When orthorhombic Mn5FeSn2 (Amm2) (-1.2% (010) biaxial strain) is calculated with rev-vdW-DF2, the magnetic moment per atom is 1.25 μB/atom.
When Ga4As3P (P-43m) is calculated with GFN1-xTB (tight binding), the volume is 23.6 Å³ per atom.
When monoclinic PdAu4 (C2/m) (-1.5% (010) biaxial strain) is calculated with PBEsol, the maximum first-shell Pd–neighbour separation r_max is 2.974 angstrom and the ε⊥ (normal to the (010) plane) is 2.347 %.
When orthorhombic AlGaO3 (Pnma) (in the ScGaO3 lattice) is calculated with r2SCAN, the electron effective mass is 0.26 m0.
When tetragonal lead(IV) sulfide (PbS2) (I4/mcm) is calculated with PBE, the E_form is -0.30 eV per atom.
When 2H-tungsten disulfide (-2.25% uniaxial deformation along [11-20]) is calculated with rVV10 (remark: without LO-TO splitting), the highest Γ-point phonon frequency is 422 1/cm. Experiment gives unstrained WS2 (P63/mmc) a highest zone-centre phonon of 438.3 cm⁻¹ (powder, 300 K, infrared reflectance).
When trigonal Nb2Mo2SSe7 (P3m1) (+1% (0001) biaxial strain) is calculated with GFN1-xTB (tight binding), the N(E) within ~0.4 eV of EF is 0.516 states/eV per atom, the strain energy is 1.662 meV/atom and the mean biaxial stress (tension positive) is 1.326 GPa.
We ran PBEsol on Ba2ZrSnO6 (C2/m) (on the lattice of Pb2ZrSnO6) and found that its calculated Eg is 3.48 eV. Experimentally, unstrained BaZr0.5Sn0.5O3 (alloy, Pm-3m) has a band gap of 4.2 eV (UV-vis diffuse reflectance at room temperature).
When trigonal Ti3Nb3Al2C4 (P-3m1) is calculated with PBEsol, the calculated Eg is 0.00 eV.
We ran PBEsol on orthorhombic scandium oxide (Sc2O3) (Pbcn) (in the Y2O3 lattice) and found that its harmonic average of the effective mass of holes over crystal directions is 1.323 m0.
When orthorhombic Au3Ga3Sn2 (Pmm2) is calculated with PET-OMAD-S (machine-learned potential), the volume is 21.9 Å³ per atom.
When hexagonal CuMgO2 (P-6m2) is calculated with RPBE, the volume is 11.8 Å³ per atom.
We ran HSE06@PBE on a sheet of BSb (-1% biaxial strain in its plane) and found that its calculated Eg is 0.50 eV.
We ran LDA on cubic strontium stannate and found that its calculated Eg is 0.85 eV. Experimentally, SrSnO3 (orthorhombic perovskite, Pnma) has a band gap of 4.27 eV (indirect).
We ran rVV10 on trigonal As3Ga3N4Sb2 (P3m1) and found that its E_form is 0.08 eV per atom.
When orthorhombic GeSi3O8 (Immm) is calculated with r2SCAN, the electron effective mass is 0.44 m0.